{"formula": "MoSe₂Te₂W", "sg": "P3m1", "case": "(0001) in-plane biaxial strain of -0.5%", "xc": "optB88-vdW", "cell volume per atom [Å3/atom]": 23.8}
{"formula": "Fe₃Mn", "sg": "Pm3̄m", "case": "(001) in-plane biaxial strain of +1%", "xc": "DFT (PBE)", "remark": "doubtful", "cell volume per atom [Å3/atom]": 10.6}
{"formula": "BrINi", "sg": "R3m", "xc": "rev-vdW-DF2", "cell volume per atom [Å3/atom]": 25.5}
{"formula": "AsIn₃NSb", "sg": "P3m1", "case": "(0001) in-plane biaxial strain of -0.8%", "xc": "PET-MAD-S 1.6 (machine-learned potential)", "cell volume per atom [Å3/atom]": 25.2}
{"formula": "CuNbO₃", "sg": "R3̄c", "expt.": "CuNbO3 (C2/m): volume = 13.54 Å³/atom (diffraction)", "xc": "DFT (PBE)", "cell volume per atom [Å3/atom]": 11.3}
{"formula": "ReO3-type F₃Sc", "expt.": "volume = 16.15 Å³/atom (300 K, diffraction)", "xc": "DFT (PBE)", "cell volume per atom [Å3/atom]": 16.8}
{"formula": "bcc Mo", "expt.": "volume = 15.57 Å³/atom (diffraction)", "xc": "DFT (PBE)", "cell volume per atom [Å3/atom]": 15.9}
{"formula": "Al₂GaIn₂N₅", "sg": "R3m", "case": "(0001) in-plane biaxial strain of -2.4%", "xc": "PET-OMAD-S+D3(BJ) (machine-learned potential)", "cell volume per atom [Å3/atom]": 11.9}